Computed values

Crystal, Symmetry, Case, lab value, Theory, Work function [eV]
Nb4CoSi, P4/mcc, "(001) surface, ending in CoSi over 4 Nb", -, r2SCAN, 4.32
Mg4Ag2In5 (10-1) surface, P2/m, "top layer In, then Mg", -, r2SCAN, 4.25
TaW, Fd-3m, "(100) surface, ending in half a plane of TaW over TaW", -, r2SCAN, 3.70
CeRuB2 (100) surface, Pnma, "top layer Ru, then 2 B", -, r2SCAN, 3.76
Mn2Co21B6 (100) surface, Fm-3m, "top layer 2 Mn, then B", -, r2SCAN, 3.94
Zr3Ru4In (10-11) surface, R-3m, "top layer In, then Ru", -, r2SCAN, 4.06
Mn2TiV3(PO4)6 (01-12) surface, R3, "top layer half a plane of Mn, then 2 O and 4 O", -, r2SCAN, 6.21
ThCr2Si2-type SrPd2Sb2 (101) surface, -, "top layer Sr, then Pd", -, r2SCAN, 2.10
Hf2CuAu (001) surface, P4mm, "top layer Au, then Hf", -, r2SCAN, 4.55
TaNiS5 (041) surface, Cmcm, "top layer S, then half a plane of Ni and S", -, r²SCAN+rVV10, 5.73
Sr2IrPd3Sn4 (001) surface, P-4m2, "top layer Sr, then Sn", -, r2SCAN, 1.77
Bi3GeS6 (010) surface, Cmc2_1, "top layer S, then 2 Bi (out of 3 Bi) and Ge", -, r²SCAN+rVV10, 3.90
L12 TiPt3, Pm-3m, "(110) surface, ending in 2 Pt over TiPt", "TiPt3 (Pm-3m): work function 5.02 eV (single crystal, (111) face, ultraviolet photoelectron spectroscopy)", r2SCAN, 4.99
Ti2Ga3 (110) surface, P4/m, "top layer half a plane of Ga, then Ti", -, r2SCAN, 3.76
Zr2Al3, Fdd2, "(111) surface, ending in Zr over Al", -, r2SCAN, 3.71
Ba2CoRhGa6, R-3m, "(0001) surface, ending in Ba over 3 Ga", -, r2SCAN, 1.94